{"compound": "magnesium boron nitride", "space_group": "No. 123", "system": "+2% biaxial strain in the (001) plane, other dimensions held", "method": "DFT (LDA)", "strain energy per atom [meV per atom]": 7.298, "⟨σ∥⟩ (tension positive) [GPa]": 5.827}
{"compound": "ZrIr₂Pd", "space_group": "No. 123", "method": "DFT-r2SCAN", "density ρ [g/cm³]": 15.44, "mean NN distance [Å]": 2.798, "cell parameter a [Å]": 3.999, "unit-cell edge length c [Å]": 3.915, "⟨dNN⟩ (Pd site, 12-fold coordination) [Å]": 2.808}
{"compound": "Au2NbSe", "space_group": "R-3m", "method": "vdW-DF3-opt2", "volume [Å³/atom]": 20.6}
{"compound": "orthorhombic tin monoselenide", "space_group": "No. 62", "system": "-0.75% uniaxial strain along [001]", "method": "r2SCAN+rVV10", "directionally averaged hole effective mass (harmonic mean) [m₀]": 0.306, "strain energy per atom [meV per atom]": 0.126, "uniaxial stress (tension positive) [GPa]": -0.161, "lab value": "unstrained SnSe (orthorhombic Pnma (layered, black-phosphorus-like)): hole mass = 0.2 m_e (Shubnikov-de Haas oscillations)"}
{"compound": "Sn₄ZnTe₅", "space_group": "No. 139", "method": "PET-OMat-S (machine-learned potential)", "lowest q = 0 optical phonon frequency ν_opt (minus sign if imaginary) [cm-1]": -86.21}
{"compound": "In₆WO₁₂", "space_group": "No. 148", "system": "+2.4% uniaxial strain along [0001]", "method": "TPSS", "electron effective mass [m₀]": 0.23}
{"compound": "stillwellite-type lead borophosphate", "method": "DFT-HSE06", "calculated direct band gap [eV]": 6.193, "median of the energy distribution of optical transitions [eV]": 11.63}
{"compound": "C8H12Se4", "space_group": "P-1", "method": "HSE06+D3(BJ)", "volume [Å³/atom]": 11.9}
{"compound": "Sn₃S₂SeTe₃", "space_group": "No. 146", "method": "DFT (LDA)", "remark": "doubtful: it includes the strain energy of another functional's geometry", "formation energy per atom [eV/atom]": -0.20}
{"compound": "NiPd₂Fe", "space_group": "No. 123", "system": "+2% biaxial strain in the (001) plane, other dimensions held", "method": "HSE03", "density of states within about 0.2 eV of the Fermi energy [states/eV per atom]": 0.542, "electron spin polarization in an energy window around EF [%]": -58.20, "maximum local spin moment [μ_B]": 3.702}
{"compound": "Sr3Al2O6", "space_group": "I4/mmm", "system": "-1.2% biaxial strain in the (100) plane", "method": "MS0", "electron effective mass [m₀]": 0.62}
{"compound": "RhAsS", "space_group": "Pmn21", "method": "DFT-r2SCAN", "formation energy per atom [eV/atom]": -0.72}
{"compound": "Ca₂IrO₄", "space_group": "No. 139", "method": "OFR2", "density of states within about 0.2 eV of the Fermi energy [states/eV per atom]": 0.508}
{"compound": "Pd₃In", "space_group": "No. 221", "method": "DFT (LDA)", "B0 [GPa]": 191}
{"compound": "SiGeS₄", "space_group": "No. 5", "method": "DFT-HSE06", "formation energy per atom [eV/atom]": -0.53}
{"compound": "Ta₂WSiC₄", "space_group": "No. 156", "system": "+0.75% biaxial strain in the (0001) plane", "method": "PET-MAD-S 1.6 (machine-learned potential)", "strain energy per atom [meV per atom]": 1.596, "⟨σ∥⟩ (tension positive) [GPa]": 2.617}
{"compound": "C₄H₆N₂Te₂Ge", "space_group": "No. 59", "method": "rVV10", "remark": "doubtful: it relaxed to a cell whose proportions differ from the given one's by over 8%", "lowest q = 0 optical phonon frequency ν_opt (minus sign if imaginary) [cm-1]": 17.79}
{"compound": "C₁₄H₁₂N₂O₄", "space_group": "No. 2", "system": "at 1.5 GPa", "method": "PET-OMAD-S+D3(BJ) (machine-learned potential)", "remark": "without LO-TO splitting", "ω_max(Γ) [cm-1]": 3137}
{"compound": "Cd₂Zn₄S₅Te", "space_group": "No. 143", "system": "on the lattice of Mg2Zn4S5Te", "method": "DFT-HSE06", "calculated energy gap [eV]": 2.82}
{"compound": "CaGa₂GeO₆", "space_group": "No. 148", "method": "DFT (LDA)", "remark": "doubtful: it includes the strain energy of another functional's geometry", "formation energy per atom [eV/atom]": -2.40}
{"compound": "CsNaMgPb", "space_group": "No. 40", "system": "+1.5% uniaxial strain along [001]", "method": "r2SCAN+rVV10", "remark": "doubtful: the average over energy may be far from the value at the Fermi level itself, and can even change the other way", "density of states within about 0.2 eV of the Fermi energy [states/eV per atom]": 0.328}
{"compound": "Pt5Au", "space_group": "P4/mmm", "method": "DFT-r2SCAN", "B0 [GPa]": 244}
{"compound": "CsMg₂Zn₂As₃", "space_group": "No. 47", "method": "DFT-PBEsol", "electron effective mass [m₀]": 0.13}
{"compound": "C10H6I2N2O4", "space_group": "P-1", "method": "r2SCAN+D4", "formation energy per atom [eV/atom]": -0.26}
{"compound": "In₄Te₂SeS", "space_group": "No. 160", "system": "+2.25% biaxial strain in the (0001) plane", "method": "DFT (LDA)", "strain energy per atom [meV per atom]": 5.894, "⟨σ∥⟩ (tension positive) [GPa]": 1.331}
{"compound": "Co₂NiPt₃", "space_group": "No. 156", "method": "EAM (force field)", "volume [Å³/atom]": 12.9}
{"compound": "Sc₂ZnSnN₄", "space_group": "No. 6", "method": "PET-OMAD-S (machine-learned potential)", "formation energy per atom [eV/atom]": -0.90}
{"compound": "nickel(II) tungstate", "space_group": "No. 13", "system": "at 4 GPa", "method": "DFT-r2SCAN", "cell parameter a [Å]": 4.544, "b-axis lattice constant [Å]": 5.625, "unit-cell edge length c [Å]": 4.891, "density ρ [g/cm³]": 8.143, "mean NN distance [Å]": 1.877, "shortest center-to-vertex distance in the Ni coordination polyhedron [Å]": 2.016, "lab value": "NiWO4 (monoclinic wolframite, P2/c): a = 4.599, b = 5.664 Å (300 K, powder XRD, on the paper's own axes)"}
{"compound": "BaPtIrGe₂", "space_group": "No. 119", "method": "MS0", "density of states within about 0.2 eV of the Fermi energy [states/eV per atom]": 0.376}
{"compound": "oxygen", "space_group": "No. 136", "system": "at 4.5 GPa", "method": "LDA+SOC", "net magnetic moment μ [μB/atom]": 0.99}
{"compound": "Au₇In₂Ga₂", "space_group": "No. 12", "method": "PET-OMAD-S (machine-learned potential)", "formation energy per atom [eV/atom]": -0.14}
{"compound": "MnCoGe", "space_group": "No. 194", "system": "-0.75% uniaxial strain along [11-20]", "method": "PBEsol+DMFT", "max. long-lived d moment (PM state) [μ_B]": 2.730, "largest instantaneous d-electron local moment [μ_B]": 3.080}